Computed values

Hf2PtGa2 (100) in C2/m, #12 (9.0 Å film) was studied in HSE06, where its theoretical band gap equals 0.00 eV. Ag3SeF2 in Immm, #71 was studied in LDA, where its theoretical band gap equals 0.00 eV. CaMg3 in P63/mmc was studied in TM, where its theoretical band gap equals 0.00 eV. Within HSEsol, MgAg8Sn2 in C2/m is found to have a theoretical band gap of 0.00 eV. Co3B (100) in Pnma, #62 (5.1 Å film) was studied in r²SCAN+rVV10, where its theoretical band gap equals 0.00 eV. As measured, bulk Co3B (Pnma) has a band gap of 0 eV (a metal, no gap). Within PBEsol, TaVMo (100) in P4/nmm, #129 (4.7 Å film) is found to have a theoretical band gap of 0.00 eV. Sr4Pd4Au4As4BiSb3 in I4mm, #107 was studied in HSE06, where its theoretical band gap equals 0.00 eV. Within LDA, Sc3Hf2NbN6 in C2/m, #12 is found to have a theoretical band gap of 0.00 eV. Within HSE12s, Ni4Cu (110) in I4/m, #87 (3.9 Å film) is found to have a theoretical band gap of 0.00 eV. Within vdW-DF3-opt2, MgY2Ga2 (100) in P4/mbm, #127 (11.0 Å film) is found to have a theoretical band gap of 0.00 eV. The (010) surface of AuGaTe3 in P-1 (6.4 Å film) was studied in HISS, where its theoretical band gap equals 0.90 eV. Within PBEsol+SOC, Pt8Ni in I4/mmm, #139 is found to have a theoretical band gap of 0.00 eV. Within PBEsol, a (11-20)-oriented slab of Ba2Pt (about 9 Å thick, with Pd for the outermost Pt) is found to have a theoretical band gap of 0.00 eV. Within LDA+U, a sheet of orthorhombic CuGeO3 in Pmma (1 layer) (remark: not the ground state) is found to have a theoretical band gap of 0.94 eV. In the lab, bulk CuGeO3 (orthorhombic chain germanate, Pmma) shows a band gap of 3.5 eV (optical absorption). V3S4 in C2/m, #12 was studied in PBEsol+DMFT, where its theoretical band gap equals 0.00 eV. Mn2Ge (10-10) in P63/mmc, #194 (10.7 Å film) was studied in HISS, where its theoretical band gap equals 0.00 eV.